Calculated properties

CuPd6Pt [Fm-3m] was studied in WC, where its calculated VBM–CBM gap equals 0.00 eV. Within HSE06, NaAgCdGeSe4 [I-4] is found to have a cell parameter a of 6.426 Å, a c of 10.75 Å, a density of 4.726 g/cc, a mean nearest-neighbour distance of 2.507 Å, a shortest Cd–X distance (X in the first shell) of 2.665 Å and a distance from Cd to its farthest first-shell neighbor of 2.665 Å. NaLuP2O6 [R3] was studied in r²SCAN, where its density equals 4.211 g/cc, its mean nearest-neighbour distance equals 1.698 Å, its cell parameter a equals 5.210 Å, its c equals 17.91 Å and its average P-site bond length (6 nearest neighbors) equals 2.336 Å. Within PBEsol, cesium hexafluoroosmate(V) (CsOsF6) [R-3] (+3% uniaxial strain along [1-100]) (remark: without LO-TO splitting) is found to have a highest phonon wavenumber at q = 0 (without LO–TO splitting) of 661 cm^-1. AuCa2Sr [P4mm] was studied in r²SCAN, where its calculated VBM–CBM gap equals 0.00 eV. Experimentally, Mg2CaSb2 (P-3m1) at ambient pressure has a volume of 28.51 Å³/atom (diffraction). Within PET-OMAD-S (machine-learned potential), Mg2CaSb2 [P-3m1] (at 2 GPa) is found to have a cell volume per atom of 26.5 A^3/atom. LaCuAl3 [Fmm2] was studied in HSE06, where its cell volume per atom equals 19.7 A^3/atom. CsLiMgO2 [C2/m] was studied in r²SCAN, where its average high-frequency dielectric constant equals 3.251 and its static refractive index n(0) averaged over directions equals 1.803. Ta3Si4 [I4/mmm] was studied in PBEsol, where its E_form equals -0.44 eV/atom. HfSiS4 [I41/amd] was studied in LDA (remark: doubtful: it includes the strain energy of another functional's geometry), where its E_form equals -1.15 eV/atom. Within HSE12s, MgTiPtPd [F-43m] is found to have a calculated VBM–CBM gap of 0.00 eV. YNiZn4 [P-6m2] was studied in OFR2, where its N(E) within ~0.2 eV of EF equals 0.550 states/eV per atom. CuFr2F5 [P4/mmm] was studied in LAK, where its net magnetic moment μ equals 0.25 μB per atom. Within PBEsol, LiC2HO2 [P-1] (+1.5% uniaxial strain along [100]) is found to have a frequency of the lowest Γ-point optical mode (negative values denote imaginary frequencies) of 101.9 cm^-1, an average high-frequency dielectric constant of 2.770 and a static refractive index n(0) averaged over directions of 1.664. Measurements on unstrained Mo (Im-3m) find a band gap of 0 eV (a metal, no gap). Within HSE06, molybdenum (Mo) [Im-3m] (+3% uniaxial strain along [001]) is found to have a calculated VBM–CBM gap of 0.00 eV. Within PBEsol+DMFT, GaFe5 [C2/m] (+1.6% uniaxial strain along [010]) is found to have a calculated VBM–CBM gap of 0.00 eV. Sr4O3 [P-43m] was studied in PET-OMat-S+D3(BJ) (machine-learned potential), where its directionally averaged lattice thermal conductivity κL at 300 K equals 11.84 W m-1 K-1 and its average lattice thermal conductivity of the isotopically pure crystal at 300 K equals 11.94 W m-1 K-1. GaAl2Sb3 [I-4m2] (at 1 GPa) was studied in PBEsol (remark: without LO-TO splitting), where its highest phonon wavenumber at q = 0 (without LO–TO splitting) equals 340 cm^-1. Within HSE06, SnCGeSi5 [Pmm2] (remark: without LO-TO splitting) is found to have a highest phonon wavenumber at q = 0 (without LO–TO splitting) of 690 cm^-1. Within MACE-MPA-0 (machine-learned potential), MoTiSi4C6 [Pmm2] (remark: without LO-TO splitting) is found to have a highest phonon wavenumber at q = 0 (without LO–TO splitting) of 794 cm^-1. LaPtGa2Al [Imm2] was studied in HSE06, where its N(E) within ~0.2 eV of EF equals 0.375 states/eV per atom. Within HSE06, BaKAs [F-43m] is found to have a calculated Eg (direct) of 1.983 eV, a polycrystalline shear modulus in the Voigt-Reuss-Hill approximation of 12.06 GPa, an aggregate Young's modulus Y (VRH) of 30.97 GPa, a C11 of 46.21 GPa, a C12 of 12.72 GPa and a C44 of 9.66 GPa. GaZnBa2 [P4/mmm] was studied in PET-OMat-S (machine-learned potential) (remark: without LO-TO splitting), where its highest phonon wavenumber at q = 0 (without LO–TO splitting) equals 93 cm^-1. In experiments on unstrained AgCl (Fm-3m), the smallest direct gap is 5.15 eV. chlorargyrite (silver(I) chloride) (-0.8% uniaxial strain along [111]) was studied in mTASK, where its calculated Eg (direct) equals 4.806 eV.